Q: What does DFT (r2SCAN) give for SrMgZn₂O₄ (Pmn2₁)?
A: The calculated VBM–CBM gap is 2.37 eV.

Q: What does hybrid DFT (HSE06) give for LaGaN2 (I-42d)?
A: The calculated VBM–CBM gap is 2.97 eV.

Task: estimate the r2SCAN+rVV10 result for Cs₂SnTe₃ (Pbca).
Answer: calculated VBM–CBM gap 1.03 eV

Task: estimate the DFT (r2SCAN) result for Tm₂Au₂Sn (P4₂/mnm) (remark: 4f levels left out).
Answer: calculated VBM–CBM gap 0.00 eV

Task: estimate the hybrid DFT (HSE06) result for InGa3N4 (I-42m).
Answer: calculated VBM–CBM gap 2.17 eV
In experiments on InGa3N4 (alloy, P63mc), the band gap is 2.55 eV (film, 105 nm, 295 K, optical transmission).

Task: estimate the rev-vdW-DF2 result for Pb4Sb3 (R-3m).
Answer: calculated VBM–CBM gap 0.00 eV

Q: What does hybrid DFT (HSE06) give for AgCd2AsI2 (I-4m2)?
A: The calculated VBM–CBM gap is 1.59 eV.

Task: estimate the r2SCANh result for NiMn₂GaO₆ (P1).
Answer: calculated VBM–CBM gap 0.77 eV